Simulation summary

With LDA, we obtain for Ti$_2$PdNiSi$_4$ (Pm, #6) (lattice fixed to that of Hf$_2$PdNiSi$_4$) a density of electronic states g(E) within roughly 0.2 eV on either side of the Fermi level of 0.654 states/eV per atom.
With PBEsol, we obtain for KTmSe$_2$ (R-3m, #166) a magnetic moment of 0.47 Bohr magnetons per atom. Measurements on it find a saturation moment per atom of 1.55 μB (in a saturating field, along c, 2 K, isothermal magnetization).